[DFT (r2SCAN)] Ta3Mo3C4 (tantalum molybdenum carbide) (P4mm): V/N = 12.2 Å3/atom
[HSE03] Al2SnSe (I-42d): V/N = 26.9 Å3/atom
[MEAM (force field)] CrCo5 (Cm): V/N = 11.1 Å3/atom
[DFT-PBEsol] Ca4Zn2N2BiSb (I4/mmm): V/N = 19.8 Å3/atom
[DFT-PBEsol] Al6Cu4PtIrCo4 (Fmm2): V/N = 12.1 Å3/atom
[DFT-PBEsol] Tl2In2ZrTe4 (thallium indium zirconium telluride) (P-1): V/N = 30.8 Å3/atom
[SOGGA] NiCoPdPt3Si6 (Pm): V/N = 13.1 Å3/atom
[DFT (r2SCAN)] Zn4O3S (I-42m): V/N = 13.5 Å3/atom
[MACE-MPA-0 (machine-learned potential)] Ti4Nb4Mo4Co3Cu (P-43m): V/N = 15.2 Å3/atom
[DFT (r2SCAN)] intermetallic SrScPt2Ga2 (P-3m1): V/N = 20.7 Å3/atom
[DFT (r2SCAN)] chalcopyrite AgGaS2 (I-42d): V/N = 21.5 Å3/atom [lab value: volume 21.30 Å³/atom (diffraction)]
[DFT-PBEsol] Yb3GdCu8 (P-4m2): V/N = 15.7 Å3/atom
[DFT (r2SCAN)] intermetallic Co3Pt4Cu (P4/mmm): V/N = 13.4 Å3/atom
[SevenNet-l3i5 (machine-learned potential)] CsGaBiH (P3m1): V/N = 32.7 Å3/atom
[r2SCAN+D3(BJ)] As5P3 (P1): V/N = 21.9 Å3/atom
[DFT-PBEsol] ordered K0.5Na0.5MgBi (P4mm): V/N = 30.9 Å3/atom
[hybrid DFT (HSE06)] Fr2ScAgCl6 (francium scandium silver chloride) (Fm-3m): V/N = 30.0 Å3/atom
[MACE-MPA-0 (machine-learned potential)] intermetallic V8Ni (I4/mmm): V/N = 13.1 Å3/atom
[PET-OMat-S (machine-learned potential)] intermetallic Mn2AgAl3 (P4/mmm): V/N = 14.3 Å3/atom
[DFT (r2SCAN)] ordered Sr0.5Ca1.5PtCuAl4 (Cm): V/N = 20.2 Å3/atom
[DFT-PBEsol] intermetallic Ag2Al7 (P-31m): V/N = 16.3 Å3/atom
[PET-OMat-S (machine-learned potential)] intermetallic Ti2WCo (Cmmm): V/N = 14.6 Å3/atom
[hybrid DFT (HSE06)] Cd6S5O (R3): V/N = 23.8 Å3/atom
[EAM (force field)] intermetallic Ti4TaCo3 (P4/mmm): V/N = 15.1 Å3/atom